Calculated properties

intermetallic CrRuAl$_3$ in P4mm was studied in DFT (r2SCAN), where its magnetic moment per atom equals 0.2 μB/atom.
Ca$_3$IrO$_6$ (calcium iridium oxide) in P2$_1$/c was studied in DFT (r2SCAN), where its magnetic moment per atom equals 0.0 μB/atom.
Within DFT (r2SCAN), Y2NbPd9 in P4/mmm is found to have a magnetic moment per atom of 0.0 μB/atom.
Within hybrid DFT (HSE06), CsFeO2 in P212121 is found to have a magnetic moment per atom of 0.0 μB/atom.
Ti$_2$GaSi (titanium gallium silicide) in Pmc2$_1$ was studied in DFT (r2SCAN), where its magnetic moment per atom equals 0.0 μB/atom.
Within r2SCAN+rVV10, BeGa$_2$Te$_2$ (beryllium gallium telluride) in R$\bar{3}$m is found to have a magnetic moment per atom of 0.0 μB/atom.
P$_3$O$_6$F$_3$ in R3m was studied in r2SCAN+rVV10, where its magnetic moment per atom equals 0.0 μB/atom.
Within DFT (r2SCAN), YFeN$_2$ (yttrium iron nitride) in C2/m is found to have a magnetic moment per atom of 0.0 μB/atom.
Within r2SCAN+rVV10, Co$_2$Au$_2$Se$_5$ (cobalt gold selenide) in P2/m (remark: the magnetic order is undecided) is found to have a magnetic moment per atom of 0.0 μB/atom.
Within r2SCAN+U, HgNiO$_2$ (mercury nickel oxide) in P6$_3$/mmc is found to have a magnetic moment per atom of 0.0 μB/atom.
FePdSi (iron palladium silicide) in Pnma was studied in DFT (r2SCAN), where its magnetic moment per atom equals 0.0 μB/atom.
Ti3V2Os3 in R-3m was studied in OFR2, where its magnetic moment per atom equals 0.0 μB/atom.
When MnSc2Se4 (Fd-3m) is measured, the saturation moment per atom is 0.6786 μB (single crystal, in a saturating field, 0.5 K, pulsed-field magnetization to 23 T). Within r2SCAN+rVV10, spinel MnSc$_2$Se$_4$ is found to have a magnetic moment per atom of 0.0 μB/atom.
Within r2SCAN+U+rVV10, Fe3Sb2O7Br in R3m is found to have a magnetic moment per atom of 0.0 μB/atom.
C$_6$N$_4$Se$_2$Cl$_2$ in P4$_2$/m was studied in r2SCAN+D4, where its magnetic moment per atom equals 0.0 μB/atom.
Within DFT (r2SCAN), MnZrGeN$_3$ in P1 is found to have a magnetic moment per atom of 0.0 μB/atom.